DFT results

r²SCANh run on Cd2Zn2S3Se (R3m, no. 160) finished: theoretical Eg^dir = 1.524 eV
LAK run on TaNbC2 (P-6) finished: mean density of states in a window of roughly ±0.4 eV centred on EF = 0.421 states/eV per atom
PET-OMat-S (machine-learned potential) run on indium antimonide (InSb) finished: average volume per atom = 36.5 Å^3/atom; vs observed: volume 33.98 Å³/atom (diffraction)
GGA-PBEsol run on cubic PbHfO3 (Pm-3m) finished: lattice parameter along the a axis = 4.107 Å, mass per unit volume = 10.39 g/cm3, average nearest-neighbor distance = 2.224 Å, shortest O–neighbor distance in the first coordination shell = 2.054 Å, maximum first-shell bond length around oxygen = 2.054 Å
r²SCAN run on Rb2AgInCl6 double perovskite (Fm-3m), -0.5% biaxial strain in the (001) plane finished: theoretical VBM–CBM gap = 1.48 eV
PET-MAD-S 1.6+D3(BJ) (machine-learned potential) run on Ga5P2As2Sb (R3m, no. 160), -2.4% biaxial strain in the (10-10) plane finished: average volume per atom = 21.8 Å^3/atom
GGA-PBE run on rhombohedral Sb, +2% uniaxial strain along [11-20], other dimensions held finished: wavenumber of the lowest-lying optical phonon at the Brillouin zone centre (negative if imaginary) = 101.8 cm⁻¹
r²SCAN run on PdAuBi8 intermetallic (C222, no. 21), -2% biaxial strain in the (100) plane finished: average volume per atom = 28.7 Å^3/atom
PBE0@PBE run on barium lanthanum niobium oxide (Ba2LaNbO6) (Fm-3m, no. 225) finished: theoretical VBM–CBM gap = 5.58 eV
PET-OMat-S (machine-learned potential) run on niobium carbide (Nb5C6) (P63/mcm, no. 193), +1.8% shear strain between [11-20] and [0001] finished: strain energy = 1.438 meV per atom, shearing stress = 2.107 GPa
HSE06@PBE run on LiNbO3-type LiTaO3 finished: theoretical VBM–CBM gap = 5.65 eV; vs observed: band gap 4.7 eV
rev-vdW-DF2 run on PtPd4 intermetallic (R-3m, no. 166) finished: mean density of states in a window of roughly ±0.2 eV centred on EF = 1.985 states/eV per atom
PET-OMat-S (machine-learned potential) run on erbium scandium carbide (ErScC4) (Pmmm, no. 47) finished: K0 = 171 GPa
PET-OMat-S (machine-learned potential) run on copper sulfide (CuS2) (Pa-3, no. 205), started as Pbca (remark: doubtful: it includes the strain energy of another functional's geometry) finished: ΔEf = -0.09 eV/atom
r²SCAN run on sodium iron oxide (Na4FeO3) (Cc, no. 9), no spin finished: E − EFM (reference started ferromagnetic) = 2403 meV per Fe atom
SevenNet-0 (machine-learned potential) run on PtTa2P3F3 (Cm, no. 8) (remark: doubtful: it includes the strain energy of another functional's geometry) finished: ΔEf = -1.20 eV/atom
HSE06 run on BaPO2I (Cmcm, no. 63) finished: theoretical Eg^dir = 3.126 eV
GGA-PBE run on ordered AlAs0.5Sb0.5 (R3m, no. 160), +4.5% shear strain between [1-100] and [0001] (remark: without LO-TO splitting) finished: highest phonon wavenumber at q = 0 (without LO–TO splitting) = 346 cm⁻¹
CHGNet 0.3.0 (machine-learned potential) run on cobalt vanadium oxide (CoVO4) (Cmmm, no. 65), +1% biaxial strain in the (010) plane, other dimensions held finished: strain energy = 1.774 meV per atom, average in-plane stress (tensile positive) = 2.821 GPa
PBE+D3(BJ) run on Ga2AlB3Sb6 (P3m1, no. 156) finished: average volume per atom = 20.5 Å^3/atom
GFN1-xTB (tight binding) run on ordered Si0.5Sn0.5 (P63mc, no. 186) finished: transverse acoustic velocity vT in polycrystalline form = 2.241 km s⁻¹, θD from elastic constants = 248.2 K
PBEsol+U run on BaSrNiWO6 (F-43m, no. 216), -0.8% uniaxial strain along [001] finished: maximum site-projected spin moment = 1.714 μB
GGA-PBE run on zinc blende MgSe finished: ΔE relative to P63mc = -0.04 meV per atom
SevenNet-0 (machine-learned potential) run on ordered Zr0.75Hf0.25O2 (R-3m, no. 166) finished: average volume per atom = 11.3 Å^3/atom